Calculated properties

vdW-DF-C09 gives AlB2-type NbB2 in P6/mmm a DOS within ~0.4 eV of EF of 0.322 states/eV per atom. HSE06 gives an arsenic dopant on a germanium site (next to 1 Ge and 3 Sn) in trigonal Sn5Ge7 in P3, no. 143 (1 in 21) a DOS within ~0.4 eV of EF of 0.169 states/eV per atom. GGA-PBEsol gives cubic Ni7Zn in Fm-3m, no. 225 a DOS within ~0.4 eV of EF of 1.292 states/eV per atom, a degree of spin polarisation around EF of -45.39 % and a largest on-site spin moment of 0.525 Bohr magnetons. HSE06 gives an arsenic dopant on a germanium site in hexagonal Mg3PtGa3Ge2 in P-62m, no. 189 (16.7% As) (remark: doubtful) a DOS within ~0.4 eV of EF of 0.130 states/eV per atom. r2SCAN+SOC gives monoclinic MgZr3Pt2PdIn2 in Cm, no. 8 a DOS within ~0.4 eV of EF of 0.443 states/eV per atom. HSEsol gives neutral hydrogen at an interstitial site in tetragonal BaZn2Ga6 in P4/mmm, no. 123 (36-atom cell) a DOS within ~0.4 eV of EF of 0.278 states/eV per atom. HSE06 gives a neutral Zn-on-Pt antisite in Pt2CuZn in P4/mmm (32-atom cell) a DOS within ~0.4 eV of EF of 0.246 states/eV per atom. rev-vdW-DF2 predicts that L10 NiPt has a DOS within ~0.4 eV of EF of 1.561 states/eV per atom, a degree of spin polarisation around EF of -32.49 % and a largest on-site spin moment of 0.678 Bohr magnetons. As measured, Ni0.5Pt0.5 (alloy, Fm-3m) has an ordered moment of 0.28 μB (for Ni, magnetic diffuse neutron scattering). BLYP predicts that AlZrTe in P4/nmm has a DOS within ~0.4 eV of EF of 0.741 states/eV per atom. N12 gives InGa2B2Sb5 in Cm a DOS within ~0.4 eV of EF of 0.132 states/eV per atom. r²SCAN predicts that monoclinic Ru2O5 in C2/c, no. 15 has a DOS within ~0.4 eV of EF of 0.607 states/eV per atom. BEEF-vdW predicts that tetragonal RuRhPt2Al4 in P4mm, no. 99 has a DOS within ~0.4 eV of EF of 0.308 states/eV per atom. r2SCAN+rVV10 predicts that a neutral vacancy on the platinum sublattice (next to 8 Pt and 4 Sb) in tetragonal CrPt6Sb in P4/mmm, no. 123 (32-atom cell) has a DOS within ~0.4 eV of EF of 0.838 states/eV per atom, a degree of spin polarisation around EF of 44.54 %, a net spin magnetization integrated over the cell of 15.1 Bohr magnetons and a largest on-site spin moment of 3.391 Bohr magnetons. r²SCAN predicts that a silver dopant on a palladium site in δ-Pd2Al3 in P-3m1, no. 164 (5.56% Ag) has a DOS within ~0.4 eV of EF of 0.221 states/eV per atom. r2SCAN+SOC predicts that Li substituting for Ga in B2 CoGa in Pm-3m (1 in 16) has a DOS within ~0.4 eV of EF of 0.429 states/eV per atom. r²SCAN gives an iron dopant on a nickel site in monoclinic NbNi2Al5 in C2/m, no. 12 (1 in 8) a DOS within ~0.4 eV of EF of 0.291 states/eV per atom. optB88-vdW predicts that a gold dopant on a copper site in tetragonal Pt2CuAl in P4/mmm, no. 123 (1 in 8) has a DOS within ~0.4 eV of EF of 0.213 states/eV per atom. HSE06 gives a sulfur dopant on a chlorine site in tetragonal SmBi2O4Cl in P4/mmm, no. 123 (1 in 4) (remark: doubtful: the cells may be in different spin or electronic states, so their differences needn't come from the stated change) a DOS within ~0.4 eV of EF of 0.249 states/eV per atom and a degree of spin polarisation around EF of 76.86 %. r2SCAN+SOC predicts that trigonal Ru11Rh3 in P3m1, no. 156 has a DOS within ~0.4 eV of EF of 0.920 states/eV per atom. GGA-PBEsol predicts that a sodium dopant on a hafnium site (13-fold site) in tetragonal Hf3TaRu2 in P4/mmm, no. 123 (1 in 12) has a DOS within ~0.4 eV of EF of 0.634 states/eV per atom. TM predicts that SrAgO2 in P4/mmm has a DOS within ~0.4 eV of EF of 0.145 states/eV per atom. r²SCAN predicts that a neutral Pt-on-La antisite (next to 1 La, 12 Pt and 3 Zn) in La3Pt8Zn in Cm (36-atom cell) has a DOS within ~0.4 eV of EF of 0.465 states/eV per atom. GGA-PBEsol predicts that tetragonal WVO4 in I41md, no. 109 has a DOS within ~0.4 eV of EF of 0.400 states/eV per atom. r²SCAN predicts that neutral antisite palladium on the silicon sublattice (next to 3 Hf and 6 Pd) in trigonal HfPdSi in P31m, no. 157 (27-atom cell) (remark: doubtful: the average over energy may be far from the value at the Fermi level itself, and can even change the other way) has a DOS within ~0.4 eV of EF of 0.406 states/eV per atom. r²SCAN gives hexagonal Zr6BSb2 in P-62m, no. 189 a DOS within ~0.4 eV of EF of 0.411 states/eV per atom. vdW-DF2 gives RhCo2NiAl4 in R-3m a DOS within ~0.4 eV of EF of 0.490 states/eV per atom, a degree of spin polarisation around EF of 6.09 % and a largest on-site spin moment of 0.478 Bohr magnetons. HSE06 predicts that trigonal Al3Pt2 in P-3m1, no. 164 has a DOS within ~0.4 eV of EF of 0.162 states/eV per atom. HSE06 predicts that a rhodium dopant on a cobalt site in cubic ScHfRuCo in F-43m, no. 216 (1 in 8) (remark: doubtful: the cells may be in different spin or electronic states, so their differences needn't come from the stated change) has a DOS within ~0.4 eV of EF of 0.343 states/eV per atom and a net spin magnetization integrated over the cell of 3.522 Bohr magnetons. r²SCAN predicts that hexagonal Mg2Ni3P in P63/mmc, no. 194 has a DOS within ~0.4 eV of EF of 0.476 states/eV per atom. r2SCAN+D3(BJ) gives a neutral vacancy on the silver sublattice in rhombohedral Ag2RhCl6 in R-3, no. 148 (36-atom cell) a DOS within ~0.4 eV of EF of 0.720 states/eV per atom. r²SCAN gives a neutral vacancy on the titanium sublattice (site 3 of 4) in trigonal HfZrTi4N6 in P3m1, no. 156 (48-atom cell) a DOS within ~0.4 eV of EF of 0.354 states/eV per atom. TM predicts that a neutral Se vacancy (site 9 of 9) in Hf4TaSSe9 in P1 (30-atom cell) has a DOS within ~0.4 eV of EF of 0.263 states/eV per atom.